Cs2KCrBrCl5 (I4mm) / BLYP / volume 33.1 Å³/atom
W2Pt2S3Se5 (Pm) / rev-vdW-DF2 / volume 20.3 Å³/atom
Ti2Pt3Rh3 (R-3m, no. 166) / PET-OMat-S (machine-learned potential) / volume 14.7 Å³/atom
YZnSn (P63/mmc) / r2SCAN+SOC / volume 23.1 Å³/atom
InAl3Sb3As (P3m1), +1% biaxial strain in the (11-20) plane / DFT-PBEsol / volume 29.3 Å³/atom
1T-niobium(IV) selenide / vdW-DF3-opt2 / volume 21.5 Å³/atom; vs measured: NbSe2 (P-6m2): volume = 22.24 Å³/atom (diffraction)
Cd4GeTe5 (R-3m, no. 166) / DFT-r2SCAN / volume 27.8 Å³/atom
Pt3Pb3Se5Te (P3m1, no. 156) / DFT-r2SCAN / volume 24.2 Å³/atom
CaCoF5 (C2/m, no. 12) / DFT-HSE06 / volume 14.7 Å³/atom
beta-niobium subcarbide (P-31m, no. 162), at 3 GPa / DFT-r2SCAN / volume 13.9 Å³/atom
TaNb2SiC4 (P3m1, no. 156), P3m1-ordered, unlike-pair fraction 40% / SevenNet-l3i5 (machine-learned potential) / volume 13.4 Å³/atom
Sn2Pb3STe4 (C2/m, no. 12) / DFT-r2SCAN / volume 32.1 Å³/atom